Calculated properties

When the (010) In2AlAsSb2 surface [No. 44] (6.6-Å-thick slab) is calculated with DFT (r2SCAN), the mean NN distance is 2.671 Å, the film thickness t from the outermost nuclear positions is 4.844 Å and the shortest interatomic distance is 2.604 Å.

We ran LAK on the (010) TaNbSb2 surface [No. 44] (9.3-Å-thick slab) (remark: doubtful: it includes the strain energy of another functional's geometry) and found that its γ_surf is 1.54 J/m2.

We ran PET-OMAD-S (machine-learned potential) on Hf3TiNb2N6 [C2/m] and found that its formation energy from the elements is -1.69 eV per atom.

When the (010) InAl3As4 surface [No. 8] (6.1-Å-thick slab) is calculated with HSE06@PBE, the ionization potential (IP) is 5.63 eV.

We ran DFT (PBE) on a thin film exposing the (11-20) face of Li3InGa (roughly 9 Å in thickness, outermost In sites occupied by Al) and found that its workfunction is 3.73 eV.

When rock-salt barium telluride [No. 225] is calculated with hybrid DFT (HSE06), the theoretical max. energy gap near EF is 2.310 eV and the theoretical energy gap between occupied and unoccupied states is 2.310 eV.

When an atomically thin sheet of BiScSb2Se2Te4 is calculated with DFT (PBEsol) (remark: doubtful: it includes the strain energy of another functional's geometry), the mixing enthalpy ΔH_mix with respect to BiSb3Se2Te4 and BiSc3Se2Te4 in the same 2D structure is -2.749 meV/atom.

When a Bi atom occupying a Si lattice site (BiSi) in YScSi2O7 [No. 5] (1 out of 6) is calculated with PBE0, the theoretical max. energy gap near EF is 3.012 eV, the theoretical energy gap between occupied and unoccupied states is 2.612 eV, the cell spin magnetic moment is 1 Bohr magnetons and the max. atomic spin moment ms is 0.366 Bohr magnetons.

We ran DFT-LDA on a neutral Mo monovacancy (VMo) in NbMoSe3Te [No. 156] (24-atom cell, μi = μi(pure element)) (remark: doubtful: it includes the strain energy of another functional's geometry) and found that its formation energy is 5.13 eV.

We ran DFT (PBEsol) on In3Al5Sb8 [No. 6] and found that its theoretical max. energy gap near EF is 0.590 eV and its theoretical energy gap between occupied and unoccupied states is 0.590 eV.

When Hf2PdAl3 [No. 166] is calculated with DFT (PBE), the lattice parameter a is 5.320 Å and the c-axis length is 12.61 Å.

When the (110) HfTiSi2 surface [No. 11] (15.1-Å-thick slab) is calculated with DFT (PBE), the workfunction is 3.35 eV.

We ran revPBE on IrCoGeSi [No. 4] (remark: doubtful: it includes the strain energy of another functional's geometry) and found that its formation energy from the elements is -0.32 eV per atom.

We ran DFT (PBEsol) on a neutral Si monovacancy (VSi) in SrSi2 (strontium disilicide) [No. 166] (36-atom host supercell) and found that its density of states N(E) averaged over approximately EF ± 0.4 eV is 0.318 states/eV per atom.

When a (111) slab of Au (gold) [No. 225] (7.2-Å-thick slab) is calculated with DFT (PBE), the density of states N(E) averaged over approximately EF ± 0.2 eV is 0.324 states/eV per atom.

When an atomically thin sheet of TiSSe [No. 156] (2-layer stack) is calculated with optB88-vdW (remark: doubtful), the workfunction is 5.60 eV.

We ran optB88-vdW on Al substituting for Co in CoNi2S4 [Fddd] (1 in 4) (remark: doubtful: it includes the strain energy of another functional's geometry) and found that its substitution energy is -0.86 eV.

We ran DFT-LDA on neutral Na on the In site (NaIn) in Na3AgIn2 [No. 227] (24-atom cell, μi = μi(pure element)) (remark: doubtful: it includes the strain energy of another functional's geometry) and found that its formation energy is 0.57 eV.

We ran DFT (r2SCAN) on the (11-20) surface of wurtzite HgSe [P63mc] (10.9 Å film) and found that its electron affinity (EA) is 4.79 eV.

We ran DFT (PBE) on a neutral Ni vacancy in CoNiSi4 [R-3m] (24-atom cell, from the pure elements) (remark: doubtful: it includes the strain energy of another functional's geometry) and found that its formation energy is 2.50 eV.

When Li3Au2F5 [No. 71] is calculated with DFT (PBEsol), the ρ is 8.211 g/cm^3, the mean NN distance is 1.977 Å, the lattice parameter a is 2.881 Å, the b-axis length is 3.762 Å, the c-axis length is 19.02 Å and the mean nearest-neighbour (NN) distance of gold for a coordination number of 6 is 2.633 Å.

We ran DFT (PBEsol) on a Bi atom occupying a Si lattice site (BiSi) in In2Si2O7 (indium disilicate) [No. 12] (1 out of 6) and found that its cell spin magnetic moment is 1 Bohr magnetons and its max. atomic spin moment ms is 0.229 Bohr magnetons.

When the (110) ZrVC2 surface [No. 123] (4.4-Å-thick slab) is calculated with DFT (PBEsol), the mean NN distance is 2.062 Å, the film thickness t from the outermost nuclear positions is 2.339 Å and the shortest interatomic distance is 1.927 Å.

We ran r2SCAN+D3(BJ) on InGaS2 [No. 164] and found that its directionally averaged hole effective mass (harmonic mean) is 0.409 m_0.

We ran DFT (r2SCAN) on Sc2InN3 [No. 139] and found that its theoretical band-gap energy is 0.84 eV.

We ran DFT (PBE) on the (110) cubic zinc telluride surface (6.5-Å-thick slab) and found that its ionization potential (IP) is 5.25 eV. In the lab, it shows an ionisation energy of 5.76 eV ((110) face).

We ran PBE+D3(BJ) on a Cl atom occupying an O lattice site (ClO) in 3R-copper indium oxide (1 out of 14) (remark: doubtful: it includes the strain energy of another functional's geometry) and found that its substitution energy is 2.46 eV.

When NiCrO4 [Cmcm] is calculated with DFT (PBEsol), the lattice parameter a is 5.430 Å, the b-axis length is 8.088 Å and the c-axis length is 6.055 Å. As measured, NiCrO4 (Cmcm) has a = 5.482, b = 8.237, c = 6.147 Å (diffraction, on the paper's own axes).

When Al substituting for Ge in SnGeO4 [Pc] (1 in 4) is calculated with HSE06@PBE, the theoretical max. energy gap near EF is 2.650 eV, the theoretical energy gap between occupied and unoccupied states is 1.576 eV, the cell spin magnetic moment is 1 Bohr magnetons and the max. atomic spin moment ms is 0.262 Bohr magnetons.

When the (11-20) Cd2PI surface [No. 156] (4.3-Å-thick slab) is calculated with revTPSS (remark: doubtful: it includes the strain energy of another functional's geometry), the γ_surf is 0.16 J/m2.

When a (11-20) slab of NaLaO2 (sodium lanthanum oxide) [No. 166] (7.2-Å-thick slab) is calculated with SCAN (remark: doubtful: it includes the strain energy of another functional's geometry), the γ_surf is 1.07 J/m2.

When the (110) Mo2Co2Ni surface [No. 139] (7.4-Å-thick slab) is calculated with DFT (r2SCAN), the magnetic moment is 0.75 μB/atom.